rev-vdW-DF2 gives HfSiTe₄ (Cmc2₁) a volume per atom of 29.3 Å^3/atom.

rVV10 gives In on the Sb site (In(Sb)) in GaGe₂SbTe₅ (P3m1) (1 out of 4) a lattice parameter a of 4.268 Å, a length of lattice vector c of 17.03 Å, an average of the 6 shortest interatomic distances from the doping site of 3.099 Å and an atomic volume change ΔΩ/Ω0 of -0.318 %.

GGA-PBE gives Nb2Se3Te (P3m1) (remark: doubtful: the average over energy may be far from the value at the Fermi level itself, and can even change the other way) a N(E) within ~0.4 eV of EF of 0.731 states/eV per atom.

GGA-PBE predicts that PdSeS(010) surface (P2₁/c) (11.5 Å thin film) (remark: doubtful: it includes the strain energy of another functional's geometry) has a surface energy of 0.49 J/m2.

PBE0@PBE gives PbSnSSe(112̄0) surface (R3m) (8.5 Å thin film) a valence band maximum below the vacuum level of 5.20 eV.

RPBE predicts that Ga on the Si site (Ga(Si)) (site 2 of 2) in HfZrSi₂O₈ (I4̄m2) (16.7% Ga doping) (remark: doubtful: the moment doesn't fit the electron count, so bands are partly filled on this k-mesh) has a calculated widest gap in the density of states around EF of 4.698 eV and a calculated energy of the lowest unoccupied state relative to the highest occupied state of 0.000 eV.

GGA-PBEsol gives the (11-20) surface of LiRh (P-6m2) (7.9 Å film) a calculated VBM–CBM gap of 0.00 eV. In experiments on bulk LiRh (P-6m2), the band gap is 0 eV (a metal, no gap).

GGA-PBEsol predicts that ordered Ta₀.₂₅Nb₀.₇₅N(100) surface (Imm2) (7.4 Å thin film) has a surface energy of 2.94 J/m2.

GGA-PBE predicts that MnIn2O4 (Fd-3m) (remark: not the ground state) has a highest spin moment of any atom of 4.549 μ_B.

PET-OMat-S (machine-learned potential) gives Pd2Pt4Ge3 (Amm2) a frequency of the lowest Γ-point optical mode (negative values denote imaginary frequencies) of 34.67 1/cm.

r²SCAN predicts that BaSrZr₂O₆ (Cmmm) has a formation energy of -3.58 eV/atom.

GGA-PBE predicts that a neutral Na vacancy (next to 6 Cl) in Na3Cl2Br (P-6m2) (24-atom cell) (remark: doubtful: the moment doesn't fit the electron count, so bands are partly filled on this k-mesh) has a total spin magnetic moment of the cell of 0.777 μ_B and a highest spin moment of any atom of 0.132 μ_B.